[r²SCAN] MgZr4C3 in R-3m (remark: metallic, and in good metals electrons carry most of the heat): bulk modulus divided by modulus of rigidity = 1.49, P-wave velocity VP = 6.53 km/s, vt = 3.88 km/s, average sound velocity = 4.30 km/s, Debye temperature θD = 508 K, lower limit of lattice thermal conductivity = 1.3 W m-1 K-1
[r²SCAN] silicon(IV) oxide (SiO2) in Cmcm: bulk modulus divided by modulus of rigidity = 2.44, P-wave velocity VP = 10.2 km/s, vt = 5.23 km/s, average sound velocity = 5.85 km/s, Debye temperature θD = 669 K, lower limit of lattice thermal conductivity = 1.7 W m-1 K-1 [lab value: SiO2 (C2/c): mean speed of sound 5.042 km/s (measured elastic constants); SiO2 (amorphous): transverse speed of sound 3764 m/s (293 K, fused silica); SiO2 (hexagonal): Debye temperature 602 K (from elastic constants); SiO2 (quartz, P3121): longitudinal speed of sound 5900 m/s]
[r²SCAN+U] MnSc2O4 in Fd-3m: bulk modulus divided by modulus of rigidity = 2.30, P-wave velocity VP = 7.87 km/s, vt = 4.13 km/s, average sound velocity = 4.62 km/s, Debye temperature θD = 595 K, lower limit of lattice thermal conductivity = 1.7 W m-1 K-1
[r²SCAN+rVV10] caesium uranyl chloride (Cs2UO2Cl4) in C2/m: bulk modulus divided by modulus of rigidity = 2.50, P-wave velocity VP = 2.56 km/s, vt = 1.31 km/s, average sound velocity = 1.46 km/s, Debye temperature θD = 143 K, lower limit of lattice thermal conductivity = 0.31 W m-1 K-1
[r²SCAN] La5Mg4Cu4 in I4/m (remark: metallic, and in good metals electrons carry most of the heat): bulk modulus divided by modulus of rigidity = 3.43, P-wave velocity VP = 3.46 km/s, vt = 1.58 km/s, average sound velocity = 1.78 km/s, Debye temperature θD = 182 K, lower limit of lattice thermal conductivity = 0.43 W m-1 K-1
[r²SCAN] CaAgIn6 in P4/mmm (remark: metallic, and in good metals electrons carry most of the heat): bulk modulus divided by modulus of rigidity = 6.94, P-wave velocity VP = 2.79 km/s, vt = 0.97 km/s, average sound velocity = 1.10 km/s, Debye temperature θD = 110 K, lower limit of lattice thermal conductivity = 0.30 W m-1 K-1
[r²SCAN] ScHfRhIr in F-43m (remark: metallic, and in good metals electrons carry most of the heat): bulk modulus divided by modulus of rigidity = 6.53, P-wave velocity VP = 4.20 km/s, vt = 1.50 km/s, average sound velocity = 1.70 km/s, Debye temperature θD = 197 K, lower limit of lattice thermal conductivity = 0.61 W m-1 K-1
[r²SCAN] Mg3WPt12 in P4/mmm (remark: metallic, and in good metals electrons carry most of the heat): bulk modulus divided by modulus of rigidity = 2.38, P-wave velocity VP = 4.42 km/s, vt = 2.29 km/s, average sound velocity = 2.57 km/s, Debye temperature θD = 309 K, lower limit of lattice thermal conductivity = 0.82 W m-1 K-1
[r²SCAN] LaYCu2O4 in P-3m1: bulk modulus divided by modulus of rigidity = 4.01, P-wave velocity VP = 5.46 km/s, vt = 2.36 km/s, average sound velocity = 2.67 km/s, Debye temperature θD = 311 K, lower limit of lattice thermal conductivity = 0.87 W m-1 K-1
[r²SCAN] Mg2CuIn8 in P4/mmm (remark: metallic, and in good metals electrons carry most of the heat): bulk modulus divided by modulus of rigidity = 6.16, P-wave velocity VP = 2.99 km/s, vt = 1.09 km/s, average sound velocity = 1.24 km/s, Debye temperature θD = 129 K, lower limit of lattice thermal conductivity = 0.35 W m-1 K-1
[r²SCAN] silver orthosilicate (Ag4SiO4) in P4_2/n: bulk modulus divided by modulus of rigidity = 5.92, P-wave velocity VP = 3.63 km/s, vt = 1.35 km/s, average sound velocity = 1.53 km/s, Debye temperature θD = 187 K, lower limit of lattice thermal conductivity = 0.59 W m-1 K-1
[r²SCAN] Sr3GeO5 in P4/ncc: bulk modulus divided by modulus of rigidity = 1.26, P-wave velocity VP = 4.71 km/s, vt = 2.93 km/s, average sound velocity = 3.23 km/s, Debye temperature θD = 386 K, lower limit of lattice thermal conductivity = 0.95 W m-1 K-1
[r²SCAN+rVV10] In2Se2S in I41md: bulk modulus divided by modulus of rigidity = 2.66, P-wave velocity VP = 2.66 km/s, vt = 1.33 km/s, average sound velocity = 1.50 km/s, Debye temperature θD = 139 K, lower limit of lattice thermal conductivity = 0.29 W m-1 K-1
[r²SCAN] La3BeScS7 in P6_3: bulk modulus divided by modulus of rigidity = 1.76, P-wave velocity VP = 4.91 km/s, vt = 2.79 km/s, average sound velocity = 3.10 km/s, Debye temperature θD = 324 K, lower limit of lattice thermal conductivity = 0.72 W m-1 K-1
[r²SCAN] Ca5Sn4 in C2/m (remark: metallic, and in good metals electrons carry most of the heat): bulk modulus divided by modulus of rigidity = 1.53, P-wave velocity VP = 4.27 km/s, vt = 2.52 km/s, average sound velocity = 2.79 km/s, Debye temperature θD = 265 K, lower limit of lattice thermal conductivity = 0.53 W m-1 K-1
[r²SCAN] KLi6BiO6 in R-3m: bulk modulus divided by modulus of rigidity = 1.89, P-wave velocity VP = 5.95 km/s, vt = 3.31 km/s, average sound velocity = 3.69 km/s, Debye temperature θD = 500 K, lower limit of lattice thermal conductivity = 1.5 W m-1 K-1